Relaxed structures from a DFT study of Li on Si's site in SiO2 (P3221)

They can include metastable forms and reference structures, such as a clean host or a free molecule. Learned potentials proposed many of the starting structures, and made any amorphous part.

A periodic cell (1 Li, 48 O and 23 Si atoms, charge +1, net moment 2 μB), relaxed in HSE06 with forces of up to 0.30 eV/Å left:
72
Lattice="-4.9196 -8.521 0 -9.8392 0 0 0 0 -10.8317" pbc="T T T"
Si -6.041 -1.929 -10.759
Si -8.636 -6.561 -10.729
Si -10.894 -2.069 -10.729
O -4.749 -6.456 -10.086
O -12.105 -5.703 -10.135
O -4.625 -1.675 -10.042
O -9.866 -6.988 -9.774
O -7.353 -6.486 -9.786
O -9.593 -1.649 -9.805
O -2.184 -2.647 -9.736
O -7.076 -2.514 -9.667
Si -11.178 -6.435 -9.059
Si -5.958 -6.389 -9.056
Si -3.492 -2.096 -8.977
Si -8.46 -2.4 -8.911
O -12.216 -7.659 -8.59
O -9.047 -3.816 -8.435
O -5.861 -5.072 -8.159
O -5.848 -7.687 -8.058
O -3.064 -0.791 -8.14
O -4.01 -3.23 -7.973
O -10.852 -5.552 -7.763
Li -13.815 -8.253 -7.589
O -8.201 -1.534 -7.47
Si -7.076 -8.388 -7.211
Si -9.918 -4.364 -7.184
Si -4.912 -4.26 -7.147
O -6.837 -1.255 -7.079
O -8.064 -7.298 -6.581
O -10.8 -3.188 -6.546
O -3.952 -5.272 -6.338
O -5.893 -3.523 -6.119
O -1.337 -0.661 -6.079
O -8.938 -4.903 -6.039
O -13.209 -7.815 -5.833
Si -6.413 -2.083 -5.65
Si -8.358 -6.25 -5.393
Si -1.351 -2.129 -5.398
Si -13.316 -6.282 -5.196
O -2.84 -2.463 -4.91
O -5.2 -1.368 -4.843
O -11.864 -5.892 -4.651
O -7.693 -2.236 -4.731
O -6.985 -5.934 -4.633
O -9.424 -6.845 -4.343
O -10.212 -2.091 -4.13
O -4.539 -6.556 -4.035
Si -4.032 -2.053 -3.915
Si -10.798 -6.503 -3.581
Si -8.73 -2.222 -3.514
Si -6.041 -6.447 -3.442
O -4.595 -3.429 -3.282
O -11.341 -7.872 -2.942
O -6.524 -7.867 -2.881
O -8.643 -3.628 -2.723
O -3.499 -1.13 -2.706
O -8.417 -1.009 -2.5
O -10.609 -5.377 -2.448
O -6.032 -5.374 -2.244
Si -5.095 -4.106 -1.91
Si -12.346 -8.455 -1.826
Si -2.567 -0.123 -1.849
Si -9.653 -4.333 -1.68
O -13.192 -7.222 -1.243
O -8.475 -7.626 -1.086
O -5.934 -3.037 -1.077
O -3.856 -4.638 -1.019
O -10.526 -3.195 -0.968
O -1.641 -0.815 -0.719
O -6.6 -0.583 -0.602
O -8.843 -5.101 -0.529
Si -3.555 -6.003 -0.228

A periodic cell (1 Li, 48 O and 23 Si atoms, charge -1, net moment 2 μB), relaxed in DD-RSH-CAM with forces of up to 0.19 eV/Å left:
72
Lattice="-4.9196 -8.521 0 -9.8392 0 0 0 0 -10.8317" pbc="T T T"
Si -8.487 -6.262 -10.819
Si -6.154 -2.055 -10.774
O -12.04 -6.081 -10.16
O -9.591 -1.941 -10.229
O -7.114 -5.955 -10.079
O -4.743 -1.762 -10.091
O -2.274 -2.535 -9.824
O -9.55 -6.706 -9.72
O -4.67 -6.638 -9.687
O -7.197 -2.553 -9.7
Si -10.977 -6.513 -9.068
Si -3.624 -2.205 -9.053
Si -6.055 -6.376 -8.954
Si -8.642 -2.355 -8.98
O -11.502 -7.977 -8.545
O -9.138 -3.845 -8.523
O -6.515 -7.725 -8.265
O -4.067 -3.515 -8.272
O -3.397 -1.024 -8.019
O -5.925 -5.228 -7.856
O -10.928 -5.525 -7.832
O -8.734 -1.398 -7.802
Si -9.96 -4.363 -7.271
Si -7.41 -8.519 -7.223
Si -5.067 -4.072 -7.159
Li -7.705 -0.208 -7.087
O -13.641 -7.118 -6.656
O -10.863 -3.264 -6.556
O -5.989 -2.943 -6.57
O -8.355 -7.482 -6.481
O -9.014 -5.003 -6.156
O -1.598 -0.746 -6.146
O -4.171 -4.692 -5.966
O -6.541 -0.432 -5.793
Si -10.938 -2.097 -5.469
Si -8.562 -6.33 -5.413
Si -3.699 -6.087 -5.376
Si -6.084 -1.829 -5.378
O -9.546 -1.853 -4.754
O -12.097 -6.003 -4.743
O -7.192 -6.028 -4.659
O -4.601 -1.825 -4.732
O -9.636 -6.787 -4.338
O -4.711 -6.689 -4.319
O -7.052 -2.516 -4.255
O -2.15 -2.516 -4.331
Si -11.045 -6.526 -3.659
Si -6.104 -6.448 -3.584
Si -8.484 -2.253 -3.64
Si -3.559 -2.237 -3.639
O -11.534 -7.804 -2.858
O -6.516 -7.799 -2.87
O -8.982 -3.587 -2.915
O -4.043 -3.551 -2.871
O -10.856 -5.363 -2.583
O -5.933 -5.3 -2.5
O -8.44 -1.091 -2.538
O -3.424 -1.069 -2.548
Si -9.938 -4.29 -1.862
Si -4.995 -4.222 -1.795
Si -7.535 -0.023 -1.793
Si -2.514 -0.011 -1.797
O -10.92 -3.246 -1.178
O -13.387 -7.471 -1.065
O -5.928 -3.174 -1.063
O -8.32 -7.45 -1.037
O -9.018 -4.986 -0.76
O -4.065 -4.95 -0.724
O -6.627 -0.724 -0.688
O -1.596 -0.741 -0.733
Si -11.002 -2.115 -0.056
Si -3.633 -6.292 0

A periodic cell (1 Li, 48 O and 23 Si atoms, net moment 3 μB), relaxed in DD-RSH-CAM with forces of up to 0.19 eV/Å left:
72
Lattice="-4.9196 -8.521 0 -9.8392 0 0 0 0 -10.8317" pbc="T T T"
Si -6.114 -2.025 -10.822
O -12.02 -6.05 -10.219
O -9.624 -1.894 -10.173
O -7.057 -5.989 -10.127
O -4.723 -1.731 -10.114
O -2.269 -2.535 -9.789
O -9.505 -6.662 -9.726
O -7.157 -2.555 -9.727
O -4.617 -6.681 -9.649
Si -10.948 -6.457 -9.134
Si -8.6 -2.435 -9.099
Si -6.036 -6.419 -8.97
Si -3.639 -2.201 -9.044
O -11.483 -7.93 -8.629
O -9.039 -3.777 -8.384
O -6.513 -7.768 -8.285
O -4.122 -3.514 -8.299
O -3.423 -1.036 -7.992
O -10.922 -5.456 -7.904
O -5.933 -5.274 -7.868
O -8.684 -1.289 -7.915
Si -9.977 -4.359 -7.218
Si -5.077 -4.117 -7.172
Si -2.505 0 -7.217
Li -12.481 -8.519 -7.148
O -13.654 -7.162 -6.586
O -10.867 -3.226 -6.56
O -8.361 -7.474 -6.482
O -6.022 -3.025 -6.543
O -9.07 -5.024 -6.105
O -1.591 -0.74 -6.147
O -4.132 -4.737 -6.022
O -6.588 -0.53 -5.837
Si -8.564 -6.349 -5.384
Si -10.951 -2.082 -5.439
Si -6.086 -1.895 -5.363
Si -3.689 -6.091 -5.335
O -9.518 -1.856 -4.793
O -12.076 -6.004 -4.72
O -7.182 -6.034 -4.662
O -4.597 -1.849 -4.742
O -9.628 -6.815 -4.303
O -4.691 -6.655 -4.25
O -2.14 -2.503 -4.294
O -7.044 -2.54 -4.214
Si -11.034 -6.533 -3.623
Si -6.116 -6.453 -3.564
Si -8.49 -2.263 -3.639
Si -3.571 -2.256 -3.624
O -11.558 -7.826 -2.873
O -6.533 -7.827 -2.89
O -9.022 -3.599 -2.944
O -4.049 -3.594 -2.889
O -10.849 -5.395 -2.519
O -5.982 -5.315 -2.465
O -8.467 -1.106 -2.528
O -3.454 -1.1 -2.52
Si -9.931 -4.289 -1.849
Si -5.016 -4.237 -1.804
Si -7.565 -0.021 -1.802
Si -2.541 -0.015 -1.809
O -13.415 -7.464 -1.078
O -8.345 -7.427 -1.085
O -10.89 -3.227 -1.15
O -5.925 -3.139 -1.105
O -8.978 -4.932 -0.734
O -4.115 -4.946 -0.696
O -6.66 -0.702 -0.677
O -1.628 -0.718 -0.71
Si -8.449 -6.25 -0.019
Si -3.637 -6.289 -0.009
Si -11.041 -2.095 -0.05

A periodic cell (1 Li, 48 O and 23 Si atoms, charge -1, net moment 2 μB), relaxed in DD-RSH-CAM:
72
Lattice="-4.9196 -8.521 0 -9.8392 0 0 0 0 -10.8317" pbc="T T T"
Si -13.402 -6.268 -10.801
Si -8.477 -6.285 -10.807
Si -6.121 -1.991 -10.791
O -11.968 -6.002 -10.193
O -7.068 -6.007 -10.114
O -9.63 -1.833 -10.13
O -4.717 -1.734 -10.102
O -2.271 -2.494 -9.781
O -9.521 -6.696 -9.712
O -4.624 -6.671 -9.686
O -7.179 -2.511 -9.71
Si -11.004 -6.69 -9.068
Si -8.62 -2.433 -9.069
Si -6.018 -6.425 -8.975
Si -3.642 -2.191 -9.027
O -11.46 -8.086 -8.647
O -9.081 -3.821 -8.462
O -6.516 -7.776 -8.295
O -4.097 -3.517 -8.284
O -3.437 -1.037 -7.962
O -10.902 -5.572 -7.881
O -5.947 -5.257 -7.889
O -8.722 -1.388 -7.8
Li -12.618 -8.314 -7.347
Si -9.986 -4.444 -7.281
Si -5.042 -4.161 -7.171
Si -2.49 -0.002 -7.218
O -13.654 -7.126 -6.636
O -10.844 -3.287 -6.586
O -6.011 -3.001 -6.607
O -8.316 -7.494 -6.426
O -8.992 -5.008 -6.167
O -1.596 -0.796 -6.175
O -4.221 -4.676 -5.918
O -6.582 -0.549 -5.896
Si -3.722 -6.164 -5.46
Si -10.976 -2.144 -5.483
Si -8.543 -6.318 -5.387
Si -6.055 -2.012 -5.37
O -9.586 -1.883 -4.761
O -12.114 -5.968 -4.744
O -4.627 -1.823 -4.723
O -7.192 -5.986 -4.619
O -2.189 -2.568 -4.355
O -9.66 -6.761 -4.348
O -7.118 -2.442 -4.278
O -4.67 -6.58 -4.211
Si -11.074 -6.467 -3.669
Si -6.082 -6.409 -3.553
Si -3.565 -2.262 -3.62
Si -8.553 -2.228 -3.611
O -11.549 -7.798 -2.925
O -6.512 -7.785 -2.878
O -8.985 -3.571 -2.889
O -4.096 -3.541 -2.849
O -3.404 -1.072 -2.571
O -10.848 -5.348 -2.547
O -8.474 -1.05 -2.546
O -6.003 -5.278 -2.431
Si -12.459 -8.496 -1.82
Si -7.436 -8.51 -1.815
Si -9.916 -4.298 -1.817
Si -5.019 -4.234 -1.748
O -8.347 -7.451 -1.067
O -13.362 -7.428 -1.073
O -10.855 -3.22 -1.114
O -5.935 -3.155 -1.034
O -6.622 -0.714 -0.751
O -8.963 -4.97 -0.74
O -4.069 -4.935 -0.689
O -1.602 -0.725 -0.739
Si -11.027 -2.076 -0.028

A periodic cell (1 Li, 48 O and 23 Si atoms, charge -1, atomic moments summing to 1.6 μB), relaxed in HSE06 with forces of up to 0.14 eV/Å left:
72
Lattice="-4.9196 -8.521 0 -9.8392 0 0 0 0 -10.8317" pbc="T T T"
Si -13.413 -6.276 -10.795
Si -8.501 -6.261 -10.797
Si -6.095 -2.006 -10.792
O -9.546 -1.844 -10.226
O -11.955 -6.148 -10.137
O -7.068 -5.963 -10.132
O -4.652 -1.75 -10.142
O -4.634 -6.676 -9.668
O -7.117 -2.549 -9.662
O -2.192 -2.54 -9.746
O -9.489 -6.775 -9.649
Si -8.6 -2.449 -9.079
Si -10.964 -6.726 -8.974
Si -6.045 -6.426 -8.955
Si -3.607 -2.252 -9.022
O -11.425 -8.181 -8.488
O -9.101 -3.852 -8.479
O -6.548 -7.827 -8.349
O -4.087 -3.616 -8.329
O -3.456 -1.109 -7.909
O -10.908 -5.61 -7.791
O -6.026 -5.265 -7.836
O -8.807 -1.391 -7.821
Si -7.448 -8.52 -7.215
Li -12.731 -8.379 -7.177
Si -10.004 -4.412 -7.239
Si -5.084 -4.14 -7.158
O -13.728 -7.021 -6.752
O -6.024 -2.909 -6.683
O -10.914 -3.237 -6.615
O -8.369 -7.418 -6.506
O -9.004 -4.914 -6.081
O -1.619 -0.711 -6.099
O -6.511 -0.385 -5.983
O -4.259 -4.618 -5.861
Si -3.722 -6.139 -5.494
Si -10.97 -2.099 -5.466
Si -6.031 -1.832 -5.472
Si -8.523 -6.283 -5.382
O -12.066 -5.969 -4.825
O -9.522 -1.871 -4.815
O -4.56 -1.75 -4.799
O -7.12 -5.986 -4.659
O -9.599 -6.774 -4.296
O -2.135 -2.557 -4.286
O -7.025 -2.383 -4.299
O -4.599 -6.644 -4.195
Si -11.068 -6.495 -3.694
Si -6.044 -6.471 -3.561
Si -8.487 -2.255 -3.649
Si -3.583 -2.267 -3.64
O -11.561 -7.845 -2.958
O -8.945 -3.641 -2.955
O -6.54 -7.874 -2.94
O -4.125 -3.6 -2.929
O -10.902 -5.369 -2.537
O -8.489 -1.12 -2.498
O -3.48 -1.127 -2.493
O -5.984 -5.384 -2.366
Si -9.942 -4.283 -1.857
Si -12.475 -8.517 -1.819
Si -7.484 -8.516 -1.813
Si -5.01 -4.258 -1.76
O -10.893 -3.145 -1.22
O -13.407 -7.414 -1.112
O -8.396 -7.391 -1.12
O -5.957 -3.151 -1.085
O -9.055 -4.919 -0.67
O -4.009 -4.881 -0.655
O -6.623 -0.671 -0.684
O -1.638 -0.65 -0.668
Si -11.007 -2.048 -0.05

A periodic cell (1 Li, 48 O and 23 Si atoms, charge +1, atomic moments summing to 1.6 μB), relaxed in HSE06 with forces of up to 0.18 eV/Å left:
72
Lattice="-4.9196 -8.521 0 -9.8392 0 0 0 0 -10.8317" pbc="T T T"
Si -8.668 -6.518 -10.718
Si -10.915 -2.044 -10.743
Si -6.083 -1.937 -10.747
O -4.886 -6.411 -10.198
O -12.223 -5.711 -10.06
O -4.691 -1.69 -9.989
O -9.948 -6.98 -9.854
O -2.222 -2.651 -9.789
O -9.633 -1.627 -9.795
O -7.45 -6.451 -9.691
O -7.142 -2.566 -9.701
Si -11.239 -6.49 -9.056
Si -5.999 -6.359 -9.067
Si -3.504 -2.105 -8.987
Si -8.512 -2.42 -8.919
O -12.257 -7.726 -8.619
O -9.167 -3.805 -8.446
O -5.827 -5.056 -8.157
O -3.046 -0.784 -8.191
O -5.845 -7.661 -8.082
O -3.961 -3.233 -7.947
O -10.862 -5.65 -7.746
Li -13.901 -8.339 -7.516
O -8.213 -1.595 -7.462
Si -7.014 -8.452 -7.241
Si -9.929 -4.46 -7.179
Si -4.878 -4.26 -7.132
O -6.845 -1.27 -7.097
O -7.982 -7.473 -6.437
O -10.821 -3.39 -6.395
O -3.93 -5.283 -6.322
O -1.159 -0.81 -6.266
O -8.832 -5.024 -6.162
O -5.849 -3.506 -6.11
O -13.211 -7.834 -5.792
Si -6.415 -2.079 -5.658
Si -8.291 -6.306 -5.378
Si -1.317 -2.176 -5.403
Si -13.277 -6.287 -5.183
O -2.843 -2.32 -4.941
O -7.707 -2.252 -4.758
O -5.235 -1.328 -4.836
O -11.816 -5.914 -4.652
O -6.925 -5.914 -4.641
O -9.369 -6.815 -4.298
O -10.214 -2.077 -4.11
O -4.487 -6.524 -4
Si -4.037 -1.981 -3.924
Si -10.757 -6.49 -3.556
Si -8.718 -2.204 -3.52
Si -5.998 -6.419 -3.434
O -4.557 -3.379 -3.296
O -11.293 -7.85 -2.892
O -6.497 -7.839 -2.888
O -8.614 -3.6 -2.714
O -3.517 -1.06 -2.708
O -8.393 -0.975 -2.534
O -10.589 -5.343 -2.441
O -6.012 -5.331 -2.252
Si -5.07 -4.063 -1.93
Si -2.563 -0.073 -1.855
Si -12.341 -8.433 -1.815
Si -9.638 -4.294 -1.677
O -13.196 -7.2 -1.247
O -8.443 -7.551 -1.092
O -5.914 -3 -1.097
O -3.832 -4.607 -1.044
O -10.516 -3.142 -0.998
O -1.657 -0.78 -0.72
O -6.649 -0.584 -0.569
O -8.842 -5.049 -0.507
Si -3.611 -5.984 -0.243

A periodic cell (48 O and 24 Si atoms), relaxed in HSE06 with forces of up to 0.28 eV/Å left:
72
Lattice="-4.9196 -8.521 0 -9.8392 0 0 0 0 -10.8317" pbc="T T T"
O -12.037 -6.034 -10.209
O -7.12 -6.011 -10.16
O -9.532 -1.808 -10.237
O -4.628 -1.784 -10.227
O -9.578 -6.779 -9.707
O -4.66 -6.779 -9.724
O -7.083 -2.503 -9.662
O -2.162 -2.479 -9.701
Si -11.027 -6.534 -9.054
Si -3.619 -2.257 -9.061
Si -6.086 -6.518 -9.036
Si -8.553 -2.28 -9.046
O -11.554 -7.916 -8.418
O -6.594 -7.893 -8.376
O -9.077 -3.653 -8.396
O -4.12 -3.637 -8.409
O -10.951 -5.419 -7.892
O -5.973 -5.404 -7.878
O -8.518 -1.144 -7.9
O -3.564 -1.125 -7.919
Si -7.57 -0.011 -7.258
Si -7.552 -8.52 -7.249
Si -10.018 -4.277 -7.242
Si -5.043 -4.258 -7.242
O -13.401 -7.38 -6.606
O -8.497 -7.39 -6.599
O -10.948 -3.132 -6.601
O -5.975 -3.125 -6.584
O -9.097 -4.9 -6.075
O -4.101 -4.872 -6.09
O -6.649 -0.647 -6.103
O -1.717 -0.639 -6.088
Si -8.563 -6.276 -5.436
Si -3.615 -6.262 -5.445
Si -6.118 -2.008 -5.437
Si -1.211 -2.014 -5.444
O -12.004 -6.042 -4.791
O -7.102 -6.038 -4.811
O -9.614 -1.772 -4.767
O -4.701 -1.699 -4.73
O -9.55 -6.778 -4.261
O -4.635 -6.743 -4.294
O -7.15 -2.536 -4.317
O -2.241 -2.52 -4.309
Si -11.011 -6.552 -3.627
Si -6.094 -6.526 -3.649
Si -8.586 -2.288 -3.637
Si -3.667 -2.244 -3.622
O -11.546 -7.935 -3
O -6.6 -7.908 -3
O -9.104 -3.67 -3.001
O -4.193 -3.624 -2.985
O -10.948 -5.447 -2.452
O -6.039 -5.41 -2.485
O -8.478 -1.186 -2.463
O -3.538 -1.145 -2.453
Si -10.018 -4.292 -1.827
Si -5.107 -4.276 -1.831
Si -7.547 -0.037 -1.83
Si -2.597 -0.005 -1.825
O -13.394 -7.417 -1.183
O -8.437 -7.387 -1.162
O -10.953 -3.151 -1.186
O -6.047 -3.16 -1.152
O -9.076 -4.898 -0.669
O -4.153 -4.914 -0.7
O -6.608 -0.648 -0.671
O -1.642 -0.632 -0.688
Si -8.552 -6.268 -0.009
Si -3.64 -6.285 -0.038
Si -10.995 -2.018 -0.039
Si -6.093 -2.022 -0.011
